When Ti2Bi [I4/mmm] is calculated with r2SCAN meta-GGA (remark: without LO-TO splitting), the ω_max(Γ) is 270 cm^-1. When ordered SnS0.2Te0.8 [C2/m] is calculated with SevenNet-l3i5 (machine-learned potential) (remark: without LO-TO splitting), the ω_max(Γ) is 142 cm^-1. We ran HSE12 on RhPt [Pm-3m] (remark: without LO-TO splitting) and found that its ω_max(Γ) is 177 cm^-1. We ran r2SCAN meta-GGA on Ga2AlAs3 [P3m1] (+2.4% biaxial strain in the (0001) plane) (remark: without LO-TO splitting) and found that its ω_max(Γ) is 373 cm^-1. We ran DFT (PBEsol) on copper indium selenide [P3m1] (remark: without LO-TO splitting) and found that its ω_max(Γ) is 226 cm^-1. Measurements on CuInSe2 (I-42d) find a highest zone-centre phonon of 212 cm⁻¹ (unpolarised far-infrared reflectivity). When Hf4CuGa [I422] (on the lattice of Ta4CuGa) is calculated with HSE06 hybrid DFT (remark: without LO-TO splitting), the ω_max(Γ) is 286 cm^-1. We ran PET-MAD-S 1.6 (machine-learned potential) on La3ZnSn2 [P4/mmm] (remark: without LO-TO splitting) and found that its ω_max(Γ) is 133 cm^-1. When h-scandium mononitride [P63/mmc] is calculated with DFT (PBEsol) (remark: without LO-TO splitting), the ω_max(Γ) is 503 cm^-1. In experiments on ScN (Fm-3m), the highest zone-centre phonon is 340.7 cm⁻¹ (film, spectroscopic ellipsometry). We ran PET-OMat-S (machine-learned potential) on SrCaNBr [P-3m1] (remark: without LO-TO splitting) and found that its ω_max(Γ) is 463 cm^-1. When Li2NaTa3O9 [P-3m1] is calculated with MACE-MPA-0+D3(BJ) (machine-learned potential) (remark: without LO-TO splitting), the ω_max(Γ) is 1000 cm^-1. When La2Si2Te [R-3m] is calculated with PET-OMat-S (machine-learned potential) (remark: without LO-TO splitting), the ω_max(Γ) is 323 cm^-1. We ran r2SCAN meta-GGA on Cs2KRbAu2P2 [Pm] (at 8 GPa) (remark: without LO-TO splitting) and found that its ω_max(Γ) is 358 cm^-1. When Be2CuScTe4 [I-42m] is calculated with r2SCAN meta-GGA (remark: without LO-TO splitting), the ω_max(Γ) is 447 cm^-1. When Ti2TaW5 [C2/m] (+4.5% biaxial strain in the (001) plane) is calculated with HSE06 hybrid DFT (remark: without LO-TO splitting), the ω_max(Γ) is 304 cm^-1. When Sb3Ga2N4As [R3m] (on the lattice of In3Ga2N4As) is calculated with r2SCAN meta-GGA (remark: without LO-TO splitting), the ω_max(Γ) is 596 cm^-1. When Cs2MgH4 [I4/mmm] (-1.6% uniaxial strain along [100]) is calculated with AM05 (remark: without LO-TO splitting), the ω_max(Γ) is 985 cm^-1.